First-principles data

trigonal InAlBN3 in P3m1, #156 / DFT (LDA) / CBM effective mass 0.30 m₀
monoclinic Ge2Si in C2/m, #12, +1% biaxial strain in the (001) plane, other dimensions held / GFN1-xTB (tight binding) / theoretical energy band gap 0.30 eV
rhombohedral BaAl2SnO6 in R32, #155, at 4.5 GPa / DFT-PBE (remark: doubtful) / orientationally averaged effective hole mass (harmonic average) 1.180 m₀
tetragonal Bi2Pd in I4/mmm, #139, -2.4% uniaxial strain along [110] / PBE+D3(BJ) / theoretical energy band gap 0.00 eV [experimental value: unstrained Bi2Pd (β, I4/mmm): band gap 0 eV (a metal, no gap)]
BaAl2HfO6 in P4/mmm, on the lattice of SrAl2HfO6 / DFT-r2SCAN / theoretical energy band gap 2.60 eV
rock salt germanium monosulfide in Fm-3m, #225 / DFT (LDA) / V/N 18.5 Å³/atom [experimental value: GeS (Pnma): volume 20.48 Å³/atom (diffraction)]
CsCl-type lithium chloride / SCAN / formation energy per atom -1.80 eV/atom [experimental value: LiCl (Fm-3m): formation enthalpy -409.9 kJ/mol (298 K)]
Sn4S3Se5 in Cm, Cm order with 50% unlike pairs / PET-OMat-S+D3(BJ) (machine-learned potential) / energy relative to the Cm ordering with 46% unlike pairs 1.515 meV atom⁻¹
pyrite-type zinc diselenide in Pa-3, #205 / DFT (LDA) / V/N 20.4 Å³/atom
rhombohedral Ca2HgGa2O6 in R-3m, #166 / DFT-PBEsol / V/N 16.1 Å³/atom
hexagonal Cs3V3C2O12 in P-62m, #189 / PBE+U / largest atomic spin magnetic moment 0.940 μ_B
trigonal MgCd3Zn2S6 in P3m1, #156 / HSE06@PBE / theoretical energy band gap 2.44 eV
monoclinic Pd2Ni6GeSi3 in Pm, #6 / vdW-DF-C09 (remark: doubtful: the average over energy may be far from the value at the Fermi level itself, and can even change the other way) / density of states within about 0.4 eV of the Fermi energy 0.374 states/eV per atom
rhombohedral ScInO3 in R3c, #161 / DFT-PBEsol / modulus of rigidity (Hill average) 70.33 GPa / VRH Young's modulus 186.1 GPa / second-order elastic constant C11 293.9 GPa / second-order elastic constant C12 153.8 GPa / second-order elastic constant C13 119.0 GPa
Ti2VCN2 in P-3m1, +0.8% uniaxial strain along [0001] / GFN1-xTB (tight binding) / V/N 8.9 Å³/atom
orthorhombic MgNi2O3 in Immm, #71 / DFT-r2SCAN / net magnetic moment μ 0.00 Bohr magnetons per atom